{"formula": "Sr₄Hf₃O₁₀", "sg": "I4/mmm", "xc": "PBE", "volume [Å³ per atom]": 15}
{"formula": "ScTeCl", "case": "sheet", "xc": "PBE", "computed band gap [eV]": 2.0}
{"formula": "ordered CdTe₀.₅Se₀.₅", "sg": "P4̄m2", "case": "(001) plane strained biaxially by -1.5%", "xc": "bond-order (force field)", "energy relative to the unstrained cell [meV/atom]": 2.118, "mean in-plane stress, positive in tension [GPa]": -0.783}
{"formula": "ordered Sn₀.₅Si₀.₅C", "sg": "P6₃mc", "xc": "HSE06", "computed smallest direct gap [eV]": 3.092}
{"formula": "hafnium ditelluride", "case": "sheet", "xc": "PBE", "density of states within about 0.2 eV of the Fermi level [states/eV per atom]": 0.206}
{"formula": "HgMgSe2", "sg": "P63mc", "xc": "r2SCAN", "volume [Å³ per atom]": 28}
{"formula": "Ti2VCN2", "sg": "P-3m1", "xc": "SevenNet-0 (machine-learned potential)", "shear modulus (Hill average) [GPa]": 100.8, "Young's modulus (Hill average) [GPa]": 270.3, "elastic constant C11 [GPa]": 416.7, "elastic constant C12 [GPa]": 192.4, "elastic constant C13 [GPa]": 232.7, "elastic constant C33 [GPa]": 411.7}
{"formula": "PdTa₂S₄Se₂", "case": "sheet, in-plane strain: +1%, biaxial", "xc": "PBE", "computed band gap [eV]": 0.0}
{"formula": "AlBNSb", "sg": "P6̄m2", "xc": "LDA", "remark": "without LO-TO splitting", "top optical phonon [cm⁻¹]": 947}
{"formula": "ScAl₂N₃", "sg": "P6₃mc", "case": "applied [11̄00]–[112̄0] shear of +2.25%", "xc": "PBEsol", "energy relative to the unstrained cell [meV/atom]": 1.642, "shear stress [GPa]": 2.009}
{"formula": "BaPbSn₂O₆", "sg": "P4/mmm", "xc": "r2SCAN", "volume [Å³ per atom]": 14}
{"formula": "t-selenium", "case": "-4.5% strain along the [11̄00] axis, no transverse cell relaxation", "experiment": "unstrained Se (hexagonal, P3121): band gap 1.74 eV (300 K, direct)", "xc": "PBE+D3(BJ)", "computed band gap [eV]": 0.3}
{"formula": "IrRh", "sg": "P4/mmm", "case": "(001) plane strained biaxially by -1.5%", "xc": "vdW-DF-cx", "remark": "without LO-TO splitting", "top optical phonon [cm⁻¹]": 226}
{"formula": "Sn3Se4Te2", "sg": "P3m1", "xc": "PET-OMAD-S (machine-learned potential)", "remark": "doubtful: it includes the strain energy of another functional's geometry", "energy of formation [eV per atom]": -0.2}
{"formula": "CrB-type strontium monosilicide", "case": "(100) plane strained biaxially by +1.2%", "experiment": "SrSi (Cmcm): a = 4.826, b = 11.337, c = 4.052 Å (on the paper's own axes); unstrained SrSi (CrB type (CaSi isotype), Cmcm): density 3.39 g/cm³ (single crystal)", "xc": "PBE", "lattice constant a [Å]": 4.776, "lattice constant b [Å]": 11.53, "lattice constant c [Å]": 4.096, "density [g/cm³]": 3.409, "mean distance to the nearest neighbour [Å]": 2.889, "shortest distance from Sr to its first shell of neighbours [Å]": 3.264}
{"formula": "CoNi₄Cu₅", "sg": "P6̄m2", "case": "+3% equibiaxial strain in (0001), other strain components zero", "xc": "EAM (force field)", "energy relative to the unstrained cell [meV/atom]": 20.61, "mean in-plane stress, positive in tension [GPa]": 8.786}
{"formula": "InTe", "sg": "P63/mmc", "case": "-0.8% uniaxial strain along [11-20]", "experiment": "unstrained InTe (Fm-3m): volume 29.22 Å³/atom (diffraction)", "xc": "LDA", "volume [Å³ per atom]": 34}
{"formula": "ordered Mg₀.₅Zn₀.₅Se₀.₂₅Te₀.₇₅", "sg": "Fmm2", "xc": "PBEsol", "energy of formation [eV per atom]": -0.7}
{"formula": "BiAlO₃", "sg": "I4/mcm", "case": "16 GPa", "xc": "PBEsol", "computed smallest direct gap [eV]": 1.667}
{"formula": "Gd₂Cu₆As₂P₃", "sg": "I4/mmm", "xc": "PBE+U", "volume [Å³ per atom]": 16}
{"formula": "Ir2Cu", "sg": "I4/mcm", "xc": "PET-OMat-S (machine-learned potential)", "shear modulus (Hill average) [GPa]": 47.74, "Young's modulus (Hill average) [GPa]": 134.4, "elastic constant C11 [GPa]": 289.9, "elastic constant C12 [GPa]": 216.9, "elastic constant C13 [GPa]": 200.0, "elastic constant C33 [GPa]": 392.4}
{"formula": "Ba2AlTaSe6", "sg": "P4/mmm", "case": "at 2 GPa", "xc": "PBE", "lattice constant a [Å]": 5.059, "lattice constant c [Å]": 10.16, "density [g/cm³]": 6.110, "mean distance to the nearest neighbour [Å]": 2.712, "shortest distance from Ba to its first shell of neighbours [Å]": 3.443, "longest distance from Ba to its first shell of neighbours [Å]": 3.731}
{"formula": "germanium(II) oxide", "case": "sheet", "xc": "HSE06", "ionization potential [eV]": 6.2}
{"formula": "rock-salt SnS", "sg": "Fm-3m", "experiment": "SnS (alpha-SnS, orthorhombic Pnma): smallest direct gap 1.3 eV (single crystal, 300 K, spectroscopic ellipsometry)", "xc": "PBEsol", "remark": "doubtful: the gap is so narrow that the bands may be crossed or inverted", "computed smallest direct gap [eV]": 0.020}
{"formula": "ordered Ga₀.₅Al₀.₅Bi", "sg": "P3m1", "case": "(0001) plane strained biaxially by +3%", "xc": "PBEsol", "strain normal to the (0001) plane [%]": -1.419}
{"formula": "Ti₂WSi₂Ge₄", "sg": "C2", "case": "uniaxial strain ε = +2.4% along [010]", "xc": "PBEsol", "density of states within about 0.2 eV of the Fermi level [states/eV per atom]": 0.311, "energy relative to the unstrained cell [meV/atom]": 7.071, "uniaxial stress, positive in tension [GPa]": 6.300}
{"formula": "BaLaFe₂O₆", "sg": "Fm3̄m", "xc": "PBE", "net moment [μB per atom]": 0.7}
{"formula": "ordered GaSe₀.₂₅S₀.₇₅", "sg": "Pm", "xc": "HSE06@PBE", "computed smallest direct gap [eV]": 2.791}
{"formula": "GaAl₅P₃As₃", "sg": "P3m1", "case": "(0001) plane strained biaxially by -1%", "xc": "r2SCAN", "strain normal to the (0001) plane [%]": 0.491}
{"formula": "BiYO₂Te", "sg": "I4mm", "case": "uniaxial strain ε = +0.8% along [100]", "xc": "PET-OMat-S+D3(BJ) (machine-learned potential)", "volume [Å³ per atom]": 19}
{"formula": "ordered Mg₀.₅Zn₀.₅GeO₃", "sg": "R3", "xc": "rigid-ion Morse (force field)", "shear modulus (Hill average) [GPa]": 89.68, "Young's modulus (Hill average) [GPa]": 232.4, "elastic constant C11 [GPa]": 383.4, "elastic constant C12 [GPa]": 147.9, "elastic constant C13 [GPa]": 88.78, "elastic constant C33 [GPa]": 309.0}
{"formula": "ordered Cd₀.₄Zn₀.₆S₀.₈Se₀.₂", "sg": "R3m", "xc": "PBEsol", "energy of formation [eV per atom]": -0.7}